First-principles data

compound  symmetry  system  functional  remark  result  measured
α-germanium telluride  R3m  at 1.5 GPa  r²SCAN  doubtful  mean lattice thermal conductivity at 300 K 4.081 W/(m K); lattice thermal conductivity across the c axis at 300 K 4.665 W/(m K); mean lattice thermal conductivity at 300 K with a single isotope of each element 4.205 W/(m K)  GeTe (R3m) at ambient pressure: thermal conductivity 2.04 W/(m K) (lattice part), thermal conductivity 4.4 W/(m K)
GaAl2N3  P-3m1  at 8 GPa  PET-OMat-S (machine-learned potential)  -  mean lattice thermal conductivity at 300 K 20.83 W/(m K); lattice thermal conductivity across the c axis at 300 K 22.35 W/(m K); lattice thermal conductivity along the c axis at 300 K 17.80 W/(m K); mean lattice thermal conductivity at 300 K with a single isotope of each element 21.03 W/(m K)  -
MgCdTe2  Pmc21  -  PET-OMat-S (machine-learned potential)  -  mean lattice thermal conductivity at 300 K 4.235 W/(m K); mean lattice thermal conductivity at 300 K with a single isotope of each element 4.318 W/(m K)  -
TiSi3C4  Amm2  (001) plane strained biaxially by +1%  PET-OMat-S (machine-learned potential)  -  mean lattice thermal conductivity at 300 K 100.3 W/(m K); mean lattice thermal conductivity at 300 K with a single isotope of each element 109.6 W/(m K)  -
In8Bi3P5  I-4m2  -  r²SCAN  doubtful; metallic, and in good metals electrons carry most of the heat; the lattice part leaves out scattering by electrons, so may be too high  mean lattice thermal conductivity at 300 K 5.069 W/(m K); mean lattice thermal conductivity at 300 K with a single isotope of each element 5.075 W/(m K)  -
GaAlN2  R-3m  -  GGA-PBEsol  doubtful  mean lattice thermal conductivity at 300 K 18.01 W/(m K); lattice thermal conductivity across the c axis at 300 K 18.00 W/(m K); lattice thermal conductivity along the c axis at 300 K 18.02 W/(m K); mean lattice thermal conductivity at 300 K with a single isotope of each element 18.13 W/(m K)  -
15R-zinc sulfide  R3m  (0001) plane strained biaxially by +1.5%  PET-MAD-S 1.6 (machine-learned potential)  doubtful: a label or description may not fit the structure that was computed  mean lattice thermal conductivity at 300 K 29.03 W/(m K); lattice thermal conductivity across the c axis at 300 K 30.87 W/(m K); lattice thermal conductivity along the c axis at 300 K 25.35 W/(m K); mean lattice thermal conductivity at 300 K with a single isotope of each element 31.47 W/(m K)  unstrained ZnS (phase not stated): thermal conductivity 0.26 W/(cm K) (300 K); unstrained ZnS (wurtzite, P63mc): thermal conductivity 27 W/(m K) (in the basal plane); unstrained ZnS (zincblende, F-43m): thermal conductivity 0.264 W/(cm K) (273 K)
β-strontium cyanamide  -  -  PET-OMat-S (machine-learned potential)  -  mean lattice thermal conductivity at 300 K 7.122 W/(m K); lattice thermal conductivity across the c axis at 300 K 7.027 W/(m K); lattice thermal conductivity along the c axis at 300 K 7.313 W/(m K); mean lattice thermal conductivity at 300 K with a single isotope of each element 7.146 W/(m K)  -
zinc blende ZnSe  -  (110) plane strained biaxially by -2%  r²SCAN  -  mean lattice thermal conductivity at 300 K 21.38 W/(m K); mean lattice thermal conductivity at 300 K with a single isotope of each element 22.65 W/(m K)  unstrained ZnSe (F-43m): thermal conductivity 18 W/(m K) (polycrystal, CVD)
silver aluminate  P63/mmc  (0001) plane strained biaxially by +1%  PET-OMAD-S (machine-learned potential)  -  mean lattice thermal conductivity at 300 K 34.03 W/(m K); lattice thermal conductivity across the c axis at 300 K 36.07 W/(m K); lattice thermal conductivity along the c axis at 300 K 29.97 W/(m K); mean lattice thermal conductivity at 300 K with a single isotope of each element 34.41 W/(m K)  -
In3AlP2As2  R3m  -  PET-MAD-S 1.6 (machine-learned potential)  -  mean lattice thermal conductivity at 300 K 21.40 W/(m K); lattice thermal conductivity across the c axis at 300 K 25.07 W/(m K); lattice thermal conductivity along the c axis at 300 K 14.06 W/(m K); mean lattice thermal conductivity at 300 K with a single isotope of each element 21.44 W/(m K)  -
Cd3HgTe4  P3m1  -  PET-OMAD-S (machine-learned potential)  -  mean lattice thermal conductivity at 300 K 1.555 W/(m K); lattice thermal conductivity across the c axis at 300 K 1.642 W/(m K); lattice thermal conductivity along the c axis at 300 K 1.381 W/(m K); mean lattice thermal conductivity at 300 K with a single isotope of each element 1.565 W/(m K)  -
RuIn3  P42/mnm  (110) plane strained biaxially by +2.4%  PET-OMat-S (machine-learned potential)  -  mean lattice thermal conductivity at 300 K 2.672 W/(m K); lattice thermal conductivity across the c axis at 300 K 2.824 W/(m K); lattice thermal conductivity along the c axis at 300 K 2.369 W/(m K); mean lattice thermal conductivity at 300 K with a single isotope of each element 2.680 W/(m K)  unstrained RuIn3 (P42/mnm): thermal conductivity 2 W/(m K) (polycrystal, 290 K, steady state); unstrained RuIn3 (P42/mnm): thermal conductivity 5.5 W/(m K) (300 K, less the electrons' part, lattice part)
AlB2N3  I-4m2  at 12 GPa  PET-MAD-S 1.6 (machine-learned potential)  -  mean lattice thermal conductivity at 300 K 267.9 W/(m K); lattice thermal conductivity across the c axis at 300 K 309.3 W/(m K); mean lattice thermal conductivity at 300 K with a single isotope of each element 289.6 W/(m K)  -
Zn2SSe  P3m1  at 4 GPa  r²SCAN  -  mean lattice thermal conductivity at 300 K 19.37 W/(m K); lattice thermal conductivity across the c axis at 300 K 19.91 W/(m K); lattice thermal conductivity along the c axis at 300 K 18.29 W/(m K); mean lattice thermal conductivity at 300 K with a single isotope of each element 20.45 W/(m K)  -
wurtzite cadmium selenide  -  (0001) plane strained biaxially by -1.5%  PET-OMat-S (machine-learned potential)  -  mean lattice thermal conductivity at 300 K 7.928 W/(m K); lattice thermal conductivity across the c axis at 300 K 7.134 W/(m K); lattice thermal conductivity along the c axis at 300 K 9.516 W/(m K); mean lattice thermal conductivity at 300 K with a single isotope of each element 8.129 W/(m K)  unstrained CdSe (hexagonal, P63mc): thermal conductivity 6.9 W/(m K) (single crystal, along c); unstrained CdSe (hexagonal, point group 6mm, P63mc): thermal conductivity 6.2 W/(m K) (single crystal, in the basal plane, 293 K); unstrained CdSe (wurtzite, P63mc): thermal conductivity 6.2 W/(m K) (single crystal)